Calculated properties

rhombohedral Ag1 Li1 O6 Ta2 [R3, No. 146], keeping the NaLiTa₂O₆ lattice / DFT (PBE) (remark: doubtful) / hole effective mass (harmonic mean over directions) 1.945 m0
monoclinic As1 B1 Ga2 N4 [Pm, No. 6], keeping the InGa₂BN₄ lattice / optB88-vdW / hole effective mass (harmonic mean over directions) 0.892 m0
rhombohedral Al2 Ga1 In1 O6 [R3, No. 146], (0001) in-plane biaxial strain of -0.75% / DFT (PBEsol) (remark: doubtful) / hole effective mass (harmonic mean over directions) 1.786 m0
alpha-SnSe [Pnma], +2.4% biaxial strain in the (100) plane / DFT (PBEsol) / hole effective mass (harmonic mean over directions) 0.309 m0; vs experiment: unstrained SnSe (orthorhombic Pnma (layered, black-phosphorus-like)): hole mass = 0.2 m_e (Shubnikov-de Haas oscillations)